Within optPBE-vdW, a (100) thin film of FeCuCa2O3S (approx. thickness 8 Å, Mn instead of the outermost Fe) is found to have a magnetic moment of 0.5 μB/atom.

Within SOGGA, a (11-20) film of RbCrVCl6 (about 9 Å thick, with I for the outermost Cl) is found to have a magnetic moment of 0.7 μB/atom.

Within PBEsol+U, the (100) facet of CrBO4 [No. 82] (film 4.6 angstroms in thickness) is found to have a magnetic moment of 0.2 μB/atom.

Within r2SCAN+D3(BJ), Pt4VTa3 [No. 42] is found to have a magnetic moment of 0.1 μB/atom.

AlFe2 [No. 141] was studied in HSE, where its magnetic moment equals 1.8 μB/atom.

Within r2SCAN+rVV10, the (11-20) facet of PtRuBaO6 [No. 149] (film 5.3 angstroms in thickness) is found to have a magnetic moment of 0.0 μB/atom.

The (110) surface of Hf2CrRh [P4/mmm] (9.0 Å film) was studied in GGA-PBEsol, where its magnetic moment equals 0.5 μB/atom.

Heusler GaMnCo2 was studied in HSEsol, where its magnetic moment equals 1.5 μB/atom. Experiment gives it a saturation moment per atom of 1.02 μB.

GaMoO4 [No. 109] was studied in r²SCAN, where its magnetic moment equals 0.2 μB/atom.

The (110) surface of Mg2Cr2O7 [C2/m] (4.9 Å film) was studied in LDA+U+SOC, where its magnetic moment equals 0.2 μB/atom.

Within r²SCAN, Ga5CoRh4 [No. 123] is found to have a magnetic moment of 0.1 μB/atom.

Sr2FeTaO6 [P21/c] was studied in r²SCAN (remark: not the ground state), where its magnetic moment equals 0.5 μB/atom.

Within GGA-PBEsol, the (010) facet of Cu2LaF6 [No. 12] (film 8.1 angstroms in thickness) is found to have a magnetic moment of 0.1 μB/atom.

Mg2EuSi2 [No. 69] was studied in r²SCAN, where its magnetic moment equals 1.4 μB/atom.

A (010) thin film of Ga6NiCo5 (approximately 12 Å thick, {110} in cubic notation, with iron replacing the outermost cobalt) was studied in HSE, where its magnetic moment equals 0.7 μB/atom.

Within rVV10, SnCoRhTi [No. 216] (remark: not the ground state) is found to have a magnetic moment of 0.5 μB/atom.

The (100) facet of perovskite VYO3 [No. 62] (film 5.6 angstroms in thickness) was studied in r²SCAN, where its magnetic moment equals 0.4 μB/atom.

SnMnSe4 [No. 10] was studied in r²SCAN, where its magnetic moment equals 0.5 μB/atom.

Within HSE, the (11-20) surface of Mn4AuC2As [P-6m2] (7.4 Å film) is found to have a magnetic moment of 1.7 μB/atom.

VH4O2Cl2 [No. 12] was studied in MS-B86bl (remark: not the ground state; doubtful: it relaxed to a cell whose proportions differ from the given one's by over 8%), where its magnetic moment equals 0.3 μB/atom.

A (10-10) thin film of Ga2VZr6 (roughly 13 angstroms thick, using the ordered phase's crystallographic axes, outermost gallium atoms replaced by aluminum) was studied in HISS (remark: doubtful), where its magnetic moment equals 0.2 μB/atom.

Within r²SCAN, the (11-20) facet of Co3Rh2Ru2 [No. 160] (film 6.5 angstroms in thickness) (remark: doubtful) is found to have a magnetic moment of 1.0 μB/atom.

Within optB86b-vdW+SOC, UHg2 [P6/mmm] is found to have a magnetic moment of 1.0 μB/atom.

VTa2O6 [No. 12] was studied in DFT-LDA, where its magnetic moment equals 0.3 μB/atom.

Within HSE, OsK2CsO4 [No. 119] is found to have a magnetic moment of 0.1 μB/atom.

The (100) facet of perovskite ScSmO3 (film 8.6 angstroms in thickness) was studied in GGA-PBEsol, where its magnetic moment equals 1.0 μB/atom.

Within r²SCAN, D03 Fe3Ge is found to have a magnetic moment of 1.7 μB/atom. In experiments on it, the saturation moment per atom is 1.323 μB (saturation magnetisation).

CrSeI [No. 11] was studied in rVV10, where its magnetic moment equals 1.0 μB/atom.

Within GGA-PBEsol, a two-dimensional structure of ordered UO2Br0.75Cl0.25 is found to have a magnetic moment of 0.2 μB/atom.

Ag3Ni5 [No. 65] was studied in HSE (remark: doubtful: the run may have ended in a false, metastable or unconverged electronic or spin state), where its magnetic moment equals 0.5 μB/atom.

Within r2SCAN+rVV10, FeIr2Rh [I4/mmm] is found to have a magnetic moment of 0.9 μB/atom.

Within r2SCAN+D3(BJ)-ATM, the (001) facet of ReNaF6 [No. 225] (film 8.4 angstroms in thickness) is found to have a magnetic moment of 0.2 μB/atom.